{"formula": "O6PbSnZr2", "sg": "Pmm2, orthorhombic", "xc": "GGA-PBE", "volume [Å³/atom]": 15}
{"formula": "wurtzite InN", "case": "ε_biax = -0.75% in the (11-20) plane", "xc": "GFN1-xTB (tight binding)", "volume [Å³/atom]": 17, "experimental value": "unstrained InN (P63mc): volume = 15.39 Å³/atom (diffraction)"}
{"formula": "GeSi", "sg": "Cm, monoclinic", "xc": "PET-OMat-S (machine-learned potential)", "volume [Å³/atom]": 24}
{"formula": "rocksalt ClK", "xc": "rSCAN", "volume [Å³/atom]": 31, "experimental value": "volume = 31.15 Å³/atom (diffraction)"}
{"formula": "AlGaIn2OS5", "sg": "Cm, monoclinic", "xc": "MACE-MPA-0 (machine-learned potential)", "volume [Å³/atom]": 20}
{"formula": "BiMnO3", "sg": "R3m, rhombohedral", "case": "ε_biax = -1% in the (11-20) plane", "xc": "GGA-PBE", "volume [Å³/atom]": 13}
{"formula": "ZnMg3", "sg": "P63/mmc", "xc": "DFT-LDA", "volume [Å³/atom]": 18}
{"formula": "CaO6SrZr2", "sg": "P4/mmm, tetragonal", "xc": "GGA-PBEsol", "volume [Å³/atom]": 14}
{"formula": "SnSb2O4", "sg": "R-3m", "case": "at 0.5 GPa", "xc": "r2SCAN+D3(BJ)", "volume [Å³/atom]": 16}
{"formula": "Zr3N4", "sg": "I-43d", "xc": "PET-MAD-S 1.6+D3(BJ) (machine-learned potential)", "volume [Å³/atom]": 15}
{"formula": "Ge2BiSbSe5", "sg": "R3m", "xc": "vdW-DF-cx", "volume [Å³/atom]": 27}
{"formula": "AgCoCuTi", "sg": "P4mm, tetragonal", "xc": "PET-OMat-S (machine-learned potential)", "volume [Å³/atom]": 14}
{"formula": "Ga2NP", "sg": "P-6m2, hexagonal", "xc": "DFT-LDA", "volume [Å³/atom]": 19}
{"formula": "MgO2Zn", "sg": "Pm, monoclinic", "xc": "rigid-ion Morse (force field)", "volume [Å³/atom]": 12}
{"formula": "O3ScY", "sg": "P63/mmc, hexagonal", "case": "ε_biax = +2.4% in the (10-10) plane", "xc": "GGA-PBE", "volume [Å³/atom]": 14}
{"formula": "GeSiTa", "sg": "Fdd2, orthorhombic", "case": "+1% [100] uniaxial strain", "xc": "GGA-PBEsol", "volume [Å³/atom]": 15}
{"formula": "bcc Fe", "sg": "Im-3m, cubic", "xc": "DFT-LDA", "volume [Å³/atom]": 10, "experimental value": "volume = 11.73 Å³/atom (diffraction)"}
{"formula": "SnSiO4", "sg": "I-4", "xc": "PBE+D3(BJ)", "volume [Å³/atom]": 17}
{"formula": "Co3IrSi8", "sg": "Cmmm, orthorhombic", "xc": "GGA-PBEsol", "volume [Å³/atom]": 13}
{"formula": "CaCd2P2", "sg": "P-3m1, trigonal", "case": "-0.8% [11-20] uniaxial strain", "xc": "GGA-PBEsol", "volume [Å³/atom]": 22, "experimental value": "unstrained CaCd2P2 (P-3m1): volume = 22.28 Å³/atom (diffraction)"}
{"formula": "Fe3Ni3Pt2", "sg": "Pmmm, orthorhombic", "case": "ε_biax = +1% in the (010) plane", "xc": "EAM (force field)", "volume [Å³/atom]": 12}
{"formula": "AgAsS2", "sg": "R-3, rhombohedral", "case": "ε_biax = +1% in the (0001) plane", "xc": "PET-MAD-S 1.6 (machine-learned potential)", "volume [Å³/atom]": 22, "experimental value": "unstrained AgAsS2 (R-3): volume = 21.44 Å³/atom (diffraction)"}
{"formula": "Hf3O8Sn", "sg": "P-1, triclinic", "xc": "GGA-PBEsol", "volume [Å³/atom]": 14}
{"formula": "CuAu-ordered GaInSb2", "xc": "SevenNet-0 (machine-learned potential)", "volume [Å³/atom]": 33}